Computed values

Within PBEsol, ScZr₅ in P6̄2m is found to have a lowest optical-branch frequency at the BZ center (negative for an imaginary mode) of 90.39 cm-1. Be2Zn3CdSe2Te4 in C2 (+2% uniaxial strain along [100], other dimensions held) was studied in PET-OMat-S (machine-learned potential), where its E_strained − E_unstrained equals 2.253 meV atom⁻¹ and its uniaxial tensile stress (negative in compression) equals 1.378 GPa. RuPtAgAl3 in Amm2 was studied in PET-MAD-S 1.6 (machine-learned potential), where its lowest optical-branch frequency at the BZ center (negative for an imaginary mode) equals 59.39 cm-1. Within WC, CdGeO₃ in R3̄c is found to have an enthalpy of formation of -1.42 eV per atom. NbMoSi₄ in C2/m was studied in SevenNet-l3i5 (machine-learned potential), where its shear modulus (VRH average) equals 90.49 GPa, its E_Hill equals 237.5 GPa, its Poisson's ratio (Voigt–Reuss–Hill average) equals 0.312, its aggregate compressional wave velocity V_P equals 7.522 km/s, its polycrystalline transverse sound velocity equals 3.930 km/s and its Debye temperature from elastic wave velocities equals 540.2 K. RuNi₂AgAl₄ in P4/mmm was studied in r2SCAN, where its volume equals 13.2 Å³ per atom. As measured, GeI2 (P-6m2) has a volume of 32.94 Å³/atom (diffraction). 1T-GeI₂ was studied in rVV10, where its volume equals 36.5 Å³ per atom. Within r2SCAN, Ag₂CuAsS₄ in I4̄ is found to have a volume of 21.0 Å³ per atom.